Calculations on BiAs in R3m, rhombohedral (using the SbAs cell parameters) with HSEsol yield a theoretical band gap of 0.00 eV. In the lab, unstrained SiSe2 (phase not stated) shows a band gap of 2.4 eV. Calculations on SiSe2 in C2, monoclinic (biaxially strained by +1% in the (001) plane) with HSE06@PBE yield a theoretical band gap of 2.27 eV. With GGA-PBEsol, we obtain for CrCoNi2B4 in Pm, monoclinic (biaxially strained by +0.75% in the (001) plane) a theoretical band gap of 0.00 eV. With revPBE, we obtain for RhCu in P-6m2, hexagonal (biaxially strained by -2% in the (0001) plane) a theoretical band gap of 0.00 eV. With RPBE, we obtain for Cs2HgO2 in I4/mmm (-1% biaxial strain in the (001) plane) a theoretical band gap of 2.21 eV. Calculations on PbSrHf2O6 in Amm2, orthorhombic (using the BaSrHf2O6 cell parameters) with GGA-PBE yield a theoretical band gap of 3.67 eV. Calculations on Co2OS in P-6m2, hexagonal (external pressure of 5 GPa) with GGA-PBE yield a theoretical band gap of 0.00 eV. With HSE06, we obtain for ScAlTa2O8 in Imm2, orthorhombic a theoretical band gap of 4.28 eV. With HSE06, we obtain for a two-dimensional structure of Hf3S5Se (in-plane εxx = εyy = +0.75%) a theoretical band gap of 1.95 eV. As measured, In0.5Ga0.5N (alloy, wurtzite, P63mc) has a band gap of 1.75 eV (film, 295 K, optical absorption). Calculations on InGaN2 in P3m1 (-1% biaxial strain in the (0001) plane) with GGA-PBE yield a theoretical band gap of 0.20 eV. Calculations on LiInCl4 in R-3m, rhombohedral with HSE06@PBE yield a theoretical band gap of 3.29 eV. Calculations on Y2ScInN4 in R-3m, rhombohedral (biaxially strained by +1% in the (10-10) plane) with GGA-PBE yield a theoretical band gap of 0.81 eV. When SiC (21R) is measured, the band gap is 2.85 eV (4 K, indirect, exciton energy gap (exciton binding energy not added)). With GFN1-xTB (tight binding), we obtain for SiC in P-6m2, hexagonal a theoretical band gap of 2.25 eV. Calculations on ScCuSTe in Pmm2 (-1% uniaxial strain along [001]) with r²SCAN yield a theoretical band gap of 0.00 eV. Calculations on Y2ScGaN4 in P4mm, tetragonal with r²SCAN0 yield a theoretical band gap of 2.41 eV. As measured, unstrained GaN (2H, P63mc) has a band gap of 3.39 eV (300 K). With GW (G0W0 from PBE), we obtain for wurtzite GaN in P63mc (+2% biaxial strain in the (0001) plane) a theoretical band gap of 2.80 eV. With GGA-PBE, we obtain for NbVCSn in Pmm2, orthorhombic (external pressure of 10 GPa) a theoretical band gap of 0.00 eV. With GGA-PBE, we obtain for AuCrTe2 in P-3m1, trigonal ((11-20) in-plane biaxial strain of +2%, no out-of-plane cell relaxation) a theoretical band gap of 0.00 eV. When RuGe (B20 cubic, P213) at ambient pressure is measured, the band gap is 0.15 eV (ceramic, electrical resistivity). With PBE0@PBE, we obtain for FeSi-type RuGe (external pressure of 6 GPa) (remark: doubtful: the step to a band edge, which was taken from another method's bands, may not hold here) a theoretical band gap of 0.77 eV. With HSE06@PBE, we obtain for rhombohedral LaOF in R-3m a theoretical band gap of 6.64 eV. With AM05, we obtain for pyrophanite (MnTiO3) in R-3, rhombohedral (biaxially strained by -1.5% in the (0001) plane) a theoretical band gap of 1.32 eV. Measurements on Al0.25Ga0.75N (alloy) find an optical gap of 4.2 eV (film, nanostructure, 10 K, approximate absorption edge, waveguide layer in GaN quantum dot heterostructure, photoluminescence excitation). Calculations on Ga3AlN4 in Pm (-2.25% biaxial strain in the (001) plane, other dimensions held) with GW (G0W0 from PBE) yield a theoretical band gap of 4.07 eV. Calculations on YReOs2Si2 in Cmmm, orthorhombic (external pressure of 4.5 GPa) with GGA-PBE yield a theoretical band gap of 0.00 eV. Calculations on WMoSe3S in P3m1, trigonal with HSE06+D3(BJ)-ATM yield a theoretical band gap of 1.21 eV.